Calculated properties

Formula & Symmetry & System & Functional & Result & experiment \\
\hline
Ti$_{4}$RhC$_{3}$ & R$\bar{3}$m & - & anisotropic Eliashberg theory in PBEsol & critical temperature within the anisotropic Migdal–Eliashberg formalism 0.0 K & - \\
Sr4As2BrCl & P2/m & - & G0W0@r2SCAN (with r2SCAN's spin-orbit coupling added) & calculated minimum direct band gap (G0W0+SOC) 2.45 eV; calculated minimum direct gap minus fundamental gap from G0W0 with spin-orbit coupling 0.00 eV & - \\
CuCs₂HCl₆ & No. 136 & - & r2SCAN+rVV10 & enthalpy of formation -1.4 eV/atom & - \\
Ti$_{4}$CoGa$_{5}$ & P4/mmm & - & r2SCAN & cell volume per atom 15 Å^3/atom & - \\
BaNi2Ge & Pmmn & - & phonons alone in PBEsol, at 300 K & 300 K mean free path of conduction electrons 9.5 nm & - \\
HgAl$_{2}$S$_{4}$ & I$\bar{4}$ & - & an optimally tuned hybrid with spin-orbit coupling & calculated electronic band gap 3.8 eV & - \\
SrCu2O2 & I41/amd & - & r2SCAN+rVV10 & maximum eigenvalue of the hole effective-mass tensor 5.20 m_0; splitting between the top two valence bands at the VBM 0.00 eV; smallest splitting between the lowest and next conduction bands near the conduction band minimum 0.09 eV; closest approach in energy of the top valence band to the next lower band around the VBM 0.00 eV; energy separation between the CBM and the opposite-spin conduction band edge 0.00 eV; energy separation between the VBM and the opposite-spin valence band edge 0.00 eV & - \\
TlBa$_{2}$TaO$_{6}$ & Fm$\bar{3}$m & - & HSE06 & enthalpy of formation -2.5 eV/atom & - \\
KGeBr3 & R3c & - & r2SCAN+rVV10 & cell volume per atom 34 Å^3/atom & - \\
Nb3SnH & Ama2 & - & PBEsol & isochoric thermal pressure coefficient γ$_{V}$ at 300 K calculated with PBEsol 3.61 MPa/K; PBEsol magnitude of the mean linear thermal expansivity at T = 300 K 6.9 10⁻⁶/K & - \\
LiBaYTe3 & Cmcm & gap: HSE06, wavelength: 589, thickness: 500 & r2SCAN with independent particles and HSE06's gap & polarization anisotropy of the absorption onset 0.28 eV; linear absorption coefficient at a wavelength of 589 nm 0.09 per μm; maximum theoretical power conversion efficiency (PCE) of a solar absorber layer 500 nm thick 12.5 %; electronic contribution to the relative permittivity at the independent-particle level 6.76 & - \\
Ca$_{2}$Cu$_{2}$Ga & Immm & - & linear response in PBEsol & electron-phonon coupling constant λ 0.30 & - \\
CaMnZnP$_{2}$ & P3m1 & - & HSE06 & calculated minimum direct band gap 1.71 eV & - \\
TiOCl2 & Immm & - & HSE06 & calculated minimum direct band gap 3.03 eV & - \\
CuTe2 & Pa-3 & - & linear response in PBEsol & electron-phonon coupling constant λ 0.54 & electron–phonon coupling constant 0.5 (by McMillan's formula, from Tc and the Debye temperature) \\
SrMn$_{2}$P$_{2}$ & P$\bar{3}$m1 & - & r2SCAN+rVV10 & cell volume per atom 21 Å^3/atom & - \\
P$_{8}$O$_{19}$ & Pm & - & r2SCAN+rVV10 & enthalpy of formation -2.1 eV/atom & - \\
RbC2O2 & P4/mmm & - & HSE06 & calculated electronic band gap 3.6 eV & - \\
BiBr3 & P21/c & - & r2SCAN, of the electrons alone & double refraction 0.405; index of refraction 2.305 & - \\
ZrTe$_{3}$ & P2$_{1}$/m & - & vdW-DF3-opt2 & calculated electronic band gap 0.0 eV & band gap 0 eV (monoclinic, a metal, no gap) \\
CsCuMoS$_{4}$ & I$\bar{4}$ & - & r2SCAN & high-frequency dielectric constant ε$_{∞}$ (r2SCAN) 5.35 & - \\
CaRhSi$_{2}$ & Cmcm & - & r2SCAN & magnetization M 0.0 μ_B/atom & - \\
PaRuGa$_{2}$ & Cmcm & - & r2SCAN & cell volume per atom 18 Å^3/atom & - \\
YbRh$_{2}$P$_{2}$ & I4/mmm & - & r2SCAN & mass density 9.59 g/cm^3; energy relative to competing phases -26 meV atom⁻¹; cohesive energy of the solid 5.08 eV/atom; density of states at the Fermi level 0.73 per eV per atom & - \\
KBF$_{4}$ & I$\bar{4}$2m & - & r2SCAN & cell volume per atom 15 Å^3/atom & KBF4 (Pnma): volume 11.61 Å³/atom (diffraction) \\
Li$_{2}$HgI$_{4}$ & I$\bar{4}$ & - & HSE06 & calculated minimum direct band gap 3.14 eV; mass density 4.55 g/cm^3; energy relative to competing phases 7 meV atom⁻¹ & - \\
Ca$_{3}$Ga$_{2}$Si$_{4}$ & P$\bar{6}$2m & - & r2SCAN & enthalpy of formation -0.5 eV/atom & - \\
Zr$_{3}$NbGa$_{2}$ & P$\bar{3}$m1 & - & linear response in r2SCAN & electron-phonon coupling constant λ 0.68 & - \\
LiBS$_{4}$ & C2/c & - & time-dependent LDA & main peak position of the TDDFT energy-loss function 20.2 eV & - \\
defect pyrochlore TlNbO$_{3}$ & - & - & r2SCAN & optical permittivity ε$_{opt}$ 7.02; wavenumber of the softest optical phonon -104 cm^-1; highest phonon frequency at Γ with the non-analytical term correction 833 cm^-1 & - \\
Mn2FeNiCu & Cmmm & - & r2SCAN & cell volume per atom 12 Å^3/atom & - \\
Sn(NH$_{3}$)$_{2}$Br$_{2}$ & Imm2 & start: r²SCAN & GW (G0W0@r2SCAN) & calculated electronic band gap 3.9 eV & - \\